Calculated properties

crystal	symmetry	case	functional	remark	volume [Å³ per atom]	experiment
MoTiS4	P-6m2, no. 187	-0.5% axial strain in the [1-100] direction	rev-vdW-DF2	-	18.3	-
Ga2Al3N2As3	Cm	-	GGA-PBEsol	-	17.2	-
AlGa5N6	R3, no. 146	-	GFN1-xTB (tight binding)	-	12.8	-
Sn2Pb3S2Se3	R-3m, no. 166	+3% (10-10) biaxial strain	PET-MAD-S 1.6 (machine-learned potential)	-	28.4	-
Cd5PbSe5Te	Cm, no. 8	-	GGA-PBEsol	-	30.1	-
Ge2Si	P3m1	+1.5% uniaxial strain along [11-20]	Tersoff (force field)	-	21.9	-
Ti3Mg2O8	P6_3mc, no. 186	+1.5% axial strain in the [0001] direction	SevenNet-l3i5 (machine-learned potential)	-	11.3	-
ScPb2NbO6	Amm2	-1% biaxial strain in the (001) plane	GGA-PBEsol	-	13.5	-
Ga4P3As	Cm	-3% uniaxial strain along [010]	PET-OMAD-S (machine-learned potential)	-	20.4	-
Sn2LaKO6	P4/mmm, no. 123	-	r²SCAN	-	13.4	-
CSi5	Imm2	-	PET-OMAD-S (machine-learned potential)	-	16.2	-
Al2PSb	P-4m2, no. 115	-1.2% axial strain in the [100] direction	GGA-PBE	-	25.0	-
4H-ZnS	P63mc	-	GGA-PBE	-	20.3	volume 19.81 Å³/atom (4-layer polytype, diffraction)
stannite-type HgCu2SiTe4	-	+0.75% axial strain in the [110] direction	MACE-MPA-0 (machine-learned potential)	-	29.2	-
GaSe	P6_3/mmc, no. 194	-	PBE+D3(BJ)	doubtful	24.7	GaSe (P-6m2): volume 24.14 Å³/atom (diffraction)
Ga3InSe3S	P3m1, no. 156	+0.5% axial strain in the [0001] direction	PBE+D3(BJ)	-	25.1	-